## Ni$_{3}$PdSn$_{3}$ (space group Cm, No. 8)
r2SCAN+rVV10 results
mean atomic volume: 16.3 Å3/atom

## C$_{2}$I$_{6}$Se (space group P2$_{1}$/m, No. 11), at 3 GPa
rev-vdW-DF2 results
mean atomic volume: 31.2 Å3/atom

## Ti4CuAl5 (space group P4/mmm)
PBEsol results
mean atomic volume: 15.2 Å3/atom

## ordered V$_{3}$Te$_{0.5}$Se$_{0.5}$ (space group P3, No. 143)
PBEsol results
mean atomic volume: 13.5 Å3/atom

## Rb₂BaPtO₄ (space group I4̄m2)
r2SCAN results
mean atomic volume: 18.6 Å3/atom

## C$_{18}$H$_{22}$N$_{2}$O$_{4}$ (space group P-1, No. 2)
HSE06+D3 results
mean atomic volume: 8.7 Å3/atom
experimental value: volume 9.14 Å³/atom (293 K, diffraction)

## Ba₂HfNbO₆ (space group Fm3̄m), under biaxial strain of +3% in the (111) plane
r2SCAN results
mean atomic volume: 14.6 Å3/atom

## C12F8N4O2 (space group C2/m)
HSE06+D3(BJ) results
mean atomic volume: 12.3 Å3/atom

## Sr3Zn2Sn2 (space group Immm)
SevenNet-0 (machine-learned potential) results
mean atomic volume: 31.5 Å3/atom

## PtNiCuAl (space group Pmmm, No. 47)
r2SCAN results
mean atomic volume: 12.6 Å3/atom

## beta-Ga2Se3 (space group Cc)
r2SCAN results
mean atomic volume: 25.1 Å3/atom
experimental value: volume 24.56 Å³/atom (diffraction)

## La$_{3}$YSc$_{2}$O$_{6}$ (space group C2/m, No. 12), +0.5% uniaxial strain along [001]
r2SCAN results
mean atomic volume: 20.0 Å3/atom

## ZrSn$_{2}$S$_{4}$Se$_{2}$ (space group C2/m, No. 12), -1.5% biaxial strain in the (001) plane
optB88-vdW results
mean atomic volume: 24.3 Å3/atom

## NbV2W9 (space group Immm)
PBEsol results
mean atomic volume: 15.4 Å3/atom

## Rb$_{2}$Sc$_{2}$Sb$_{2}$S (space group I4/mmm, No. 139)
PBEsol results
mean atomic volume: 31.0 Å3/atom

## YFeGe$_{2}$ (space group Cmcm, No. 63)
HSE06 results
mean atomic volume: 17.6 Å3/atom

## VTa$_{5}$C$_{6}$ (space group C2/m, No. 12)
r2SCAN results
mean atomic volume: 10.9 Å3/atom

## LaTlInAsSe$_{4}$ (space group P2/m, No. 10)
PET-MAD-S 1.6 (machine-learned potential) results
mean atomic volume: 28.9 Å3/atom

## Cr$_{3}$Pd (space group Pm-3n, No. 223)
MS-PBEl results
mean atomic volume: 12.2 Å3/atom

## chalcopyrite copper thiogallate
r2SCAN results
mean atomic volume: 18.8 Å3/atom
experimental value: volume 18.75 Å³/atom (diffraction)

## UPt$_{4}$B (space group P6/mmm, No. 191)
MACE-MPA-0 (machine-learned potential) results
mean atomic volume: 16.5 Å3/atom

## Nb$_{4}$SiC$_{2}$P (space group P-6m2, No. 187)
PBEsol results
mean atomic volume: 13.5 Å3/atom

## hexagonal-diamond Ge (space group P63/mmc)
r2SCAN results
mean atomic volume: 22.8 Å3/atom
experimental value: Ge (Fd-3m): volume 22.64 Å³/atom (298 K, diffraction)

## HfGe$_{2}$ (hafnium digermanide) (space group Cmcm, No. 63), +3% uniaxial strain along [100]
PET-OMAD-S (machine-learned potential) results
mean atomic volume: 17.6 Å3/atom
experimental value: unstrained HfGe2 (Cmcm): volume 18.03 Å³/atom (diffraction)